| compound | symmetry | case | observed | method | volume [Å³/atom] |
|---|---|---|---|---|---|
| palmierite-type Ba<sub>3</sub>Nb<sub>2</sub>O<sub>8</sub> | - | -0.5% (0001) biaxial strain | unstrained Ba3Nb2O8 (R-3m): volume = 17.29 Å³/atom (diffraction) | PET-OMat-S+D3(BJ) (machine-learned potential) | 18 |
| C<sub>5</sub>H<sub>9</sub>Br<sub>4</sub>Hg<sub>2</sub>NO<sub>2</sub> | P1, #1 | - | - | HSE06+D3 | 15 |